Simulation summary

| Compound | Symmetry | System | Functional | Remark | Result | expt. |
|---|---|---|---|---|---|---|
| Al₂C | P3̄m1, #164 | Cd_Al, 1 in 18 | PBEsol | - | energy of substitution 2.06 eV | - |
| ZnAg₄Ca₅ | P4/mmm, #123 | - | PBEsol | without LO-TO splitting | highest Γ-point phonon frequency 190 cm⁻¹ | - |
| thortveitite-type scandium pyrogermanate | - | Co_Ge, 1 in 8 | r²SCAN | - | calculated energy separation between the highest filled and lowest empty states 1.557 eV | - |
| La8PdSn2 | - | (001) film, about 13 Å thick (on the ordered crystal's own axes) | HSE06 | - | N(E) within ~0.2 eV of EF 0.737 states/eV per atom | - |
| ZrHf₃C₂N₂ | R3m, #160 | V_C⁰ (next to 6 Hf), 32-atom cell | PBEsol | - | N(E) within ~0.4 eV of EF 0.247 states/eV per atom | - |
| Al₇Ni₄Pt₃ | P4/mmm, #123 | Ga_Al (site 4 of 4), 14.3% Ga | AM05 | - | N(E) within ~0.4 eV of EF 0.418 states/eV per atom | - |
| Ge4Bi3InTe10 | Pm | neutral Te vacancy (site 5 of 10), 36-atom cell | rVV10 | - | N(E) within ~0.4 eV of EF 0.278 states/eV per atom | - |
| Fe₆ZrP₄ | P6̄m2, #187 | V_Fe⁰ (4-fold site), 33-atom cell | HSE06 | - | N(E) within ~0.4 eV of EF 0.275 states/eV per atom | - |
| ZnCoRhTa | F4̄3m, #216 | - | HSE06 | - | N(E) within ~0.2 eV of EF 0.298 states/eV per atom; spin polarization around the Fermi energy 99.16 %; largest atomic spin magnetic moment 1.542 μ_B | - |
| Ga₂Zn₂Pt₂Mg | R3̄m, #166 | - | HSE12s | - | N(E) within ~0.4 eV of EF 0.217 states/eV per atom | - |
| AlIn₂PSb₂(100) surface | I4̄m2, #119 | 4.4 Å film | PBEsol | - | VBM depth below vacuum 4.86 eV | - |
| open-framework silicon (Si24) | Cmcm, #63 | Ir_Si (site 3 of 3), 1 in 60 | r²SCAN | - | cell parameter a 3.816 Å; unit cell dimension b 10.70 Å; c lattice constant 12.72 Å; ⟨dNN⟩ (dopant site, 4-fold coordination) 2.320 Å; change in average atomic volume -0.205 % | - |
| GaCo₃Sc₂(101̄0) surface | P6₃/mmc, #194 | 12.9 Å film | HSE06 | - | total magnetic moment per atom 0.65 μB/atom | - |
| Hg₄SeS₃ | Cm, #8 | - | MACE-MPA-0 (machine-learned potential) | - | Debye temperature derived from elastic moduli 151.4 K | - |
| Te2AsPS | C2/m | - | LDA | - | G_VRH 26.30 GPa; Young's modulus E in the Hill approximation 65.33 GPa; highest Gamma-point phonon wavenumber of the calculated cell 303.9 cm⁻¹; Hill-averaged Poisson ratio 0.242 | - |
| YSc2N3 | Cmcm | P substituting for N (next to 2 Sc and 3 Y), 1 in 18 | HSE06 | - | cell parameter a 11.65 Å; unit cell dimension b 6.505 Å; c lattice constant 4.783 Å; ⟨dNN⟩ (dopant site, 5-fold coordination) 2.520 Å; change in average atomic volume 3.882 % | - |
| Sn3BiTe4 | R-3m | neutral Sn interstitial, 32-atom cell | HISS | - | N(E) within ~0.4 eV of EF 0.283 states/eV per atom | - |
| Be2Y2SiO7 | P-421m | (100) surface, 3.6 Å film | r²SCAN | - | E_vac − E_CBM 1.84 eV | - |
| CrI₃ (chromium triiodide) | P3̄1m, #162 | - | optB88-vdW | - | calculated largest eigenvalue gap in the neighborhood of the Fermi level 0.868 eV; calculated energy separation between the highest filled and lowest empty states 0.868 eV | CrI3 (C2/m): optical gap 1.14 eV (single crystal, 300 K, transmittance and reflectance) |
| PdRb₂BrCl₂I | Amm2, #38 | - | LAK | - | mixing energy relative to Rb₂PdCl₃I and Rb₂PdBr₃I in the Amm2 structure -3.685 meV atom⁻¹ | - |
| Co₄Fe₃Ge | P4/mmm, #123 | Pt_Co, 1 in 16 | r²SCAN | - | cell parameter a 4.058 Å; c lattice constant 5.731 Å; ⟨dNN⟩ (dopant site, 8-fold coordination) 2.561 Å; change in average atomic volume 2.014 % | - |
| PdTa₂Se₆ | C2/m, #12 | S_Se (site 2 of 3), 1 in 18 | r2SCAN+D3(BJ) | - | energy of substitution -0.42 eV | - |
| RuMnNbTi(110) surface | P4mm, #99 | 15.0 Å film | PBEsol | - | N(E) within ~0.2 eV of EF 0.589 states/eV per atom | - |
| AgNiSe₃ | - | (010) surface slab, about 12 Å thick (on the ordered crystal's own axes) | PBEsol | - | N(E) within ~0.2 eV of EF 0.662 states/eV per atom | - |
| Ga₄CoIrSc₂(010) surface | Amm2, #38 | 10.2 Å film | PBEsol | - | surface formation energy 1.78 J m-2 | - |
| Co7Ge2Si2 | P-6m2 | neutral Ge interstitial, 33-atom cell, from the pure elements | PBEsol | - | ΔEf -0.88 eV | - |
| AlInAu₃(010) surface | P2₁/m, #11 | 8.5 Å film | PET-MAD-S 1.6 (machine-learned potential) | - | surface formation energy 0.85 J m-2 | - |
| Sn₃ZrS₄Se₄ | Cm, #8 | In_Sn (next to 2 S and 4 Se), 1 in 6 | N12 | - | energy of substitution 0.49 eV | - |
| ZnP2 | Pna21 | (100) surface, 4.6 Å film | HSE06 | - | E_vac − E_CBM 3.12 eV | - |
| CuC₂NH₂Br | P1̄, #2 | - | HISS | - | calculated smallest direct gap 2.974 eV | - |
| Ru₂CaBa₃O₉ | P3̄m1, #164 | Fe_Ru, 16.7% Fe | r²SCAN | - | N(E) within ~0.4 eV of EF 0.043 states/eV per atom; net spin magnetization integrated over the cell 0.000 μ_B; largest atomic spin magnetic moment 2.378 μ_B | - |
| Ni₂PdCoTe₆ | R3, #146 | Mn_Ni (next to 1 Pd and 6 Te), 1 in 6 | GAM | - | N(E) within ~0.4 eV of EF 0.709 states/eV per atom; spin polarization around the Fermi energy -4.03 %; net spin magnetization integrated over the cell 4.395 μ_B; largest atomic spin magnetic moment 4.013 μ_B | - |